Calculated properties

MnTeO3F [#14] by PBE+U => cell length a 5.118 Å, b 5.388 Å, cell length c 12.63 Å, interaxial angle β in the conventional cell 105.9 degrees
WNb [#221] by PET-OMAD-S (machine-learned potential) => total-energy difference E − E_P21/m 4.43 meV per atom
ordered Ge0.125Si0.875 [#215], (001) in-plane biaxial strain of -0.75% by PBE => lowest ω_opt(Γ) (< 0 if imaginary) 118.4 cm^-1
colquiriite-type CrCaLiF6, FM state by HSE06 => theoretical band gap E_g 6.02 eV
AlCd2 [#139] by PBE => theoretical band gap E_g 0.00 eV
lanthanum hexaboride [#221], in the unit cell of CaB6 by PBEsol (remark: doubtful; without LO-TO splitting) => highest phonon wavenumber at q = 0 (without LO–TO splitting) 1292 cm^-1; vs lab value: unstrained LaB6 (Pm-3m): highest zone-centre phonon = 1256 cm⁻¹ (single crystal, A1g mode, highest of the Raman-active modes, Raman scattering)
RuZrPb2O6 [#12] by SevenNet-0 (machine-learned potential) => V/N 13.6 Å³ per atom
MoTaN2 [#164] by PBEsol => V/N 10.2 Å³ per atom
Mg4Zn3O7 [Imm2], +3% biaxial strain in the (010) plane by rigid-ion Morse (force field) => V/N 9.7 Å³ per atom
tetragonal PbTiO3 [P4mm], +0.8% biaxial strain in the (001) plane by PBEsol => lowest ω_opt(Γ) (< 0 if imaginary) 77.51 cm^-1, average high-frequency dielectric constant 7.352, polarization-averaged long-wavelength refractive index 2.712; vs lab value: unstrained PbTiO3 (P4mm): electronic permittivity = 7 (300 K), refractive index = 2.668 (ceramic, at 633 nm, 300 K, ellipsometry)
SnMg2GeO4 [#8], uniaxially strained by -2% along [100] by rev-vdW-DF2 (remark: doubtful) => harmonic mean of the directional hole effective masses 0.662 m_e
ordered Mg0.4Zn0.6O [#44] by MACE-MPA-0 (machine-learned potential) (remark: without LO-TO splitting) => highest phonon wavenumber at q = 0 (without LO–TO splitting) 563 cm^-1
Cu2GeP2Cl2 [#42] by PET-OMat-S (machine-learned potential) (remark: without LO-TO splitting) => highest phonon wavenumber at q = 0 (without LO–TO splitting) 428 cm^-1
AuPdTi2 [#25] by LDA (remark: doubtful: it includes the strain energy of another functional's geometry) => heat of formation -0.51 eV per atom
Mn2SSe [P4mm] by LDA => magnetic moment 0.61 Bohr magnetons per atom
W3TaTi4C4 [#8], (001) in-plane biaxial strain of +2% by r2SCAN => cell length a 10.79 Å, b 6.017 Å, cell length c 5.919 Å, ρ_calc 10.29 g cm⁻³, average distance from each atom to its closest neighbor 2.111 Å, smallest first-neighbour distance of carbon 2.078 Å
AgLi5O2S [#123] by MACE-MPA-0 (machine-learned potential) (remark: without LO-TO splitting) => highest phonon wavenumber at q = 0 (without LO–TO splitting) 532 cm^-1
Ba2TiNbO6 [P4/mmm] by SevenNet-l3i5 (machine-learned potential) => C44 82.85 GPa, Poisson's ratio (Voigt–Reuss–Hill average) 0.269, longitudinal wave velocity of the polycrystalline aggregate 6.615 km s⁻¹, v_t (polycrystal) 3.718 km s⁻¹, Debye temperature Θ_D from the average sound velocity 513.8 K
In2Ag2CsAs3 [#115] by PBEsol => theoretical band gap E_g 0.00 eV
TiWSe3Te, 2D sheet, ε_biax = -0.75% in plane by revPBE (remark: doubtful) => work function 5.30 eV
platinum silicide [#216] by r2SCAN => V/N 19.6 Å³ per atom; vs lab value: PtSi (Pnma): volume = 14.95 Å³/atom (diffraction)
Hf3V2Se8Te2 [P3m1], -0.75% uniaxial strain along [1-100] by PBE+D3(BJ) => theoretical band gap E_g 0.00 eV
ordered Sn0.25Si0.25Ge0.5 [#115], under uniaxial strain of -3% in the [100] direction, other dimensions fixed by PET-MAD-S 1.6 (machine-learned potential) => lowest ω_opt(Γ) (< 0 if imaginary) 72.31 cm^-1
CuCrS2 [R-3m], -2% uniaxial strain along [0001] by PBEsol => strain averaged over the two transverse directions 1.025 %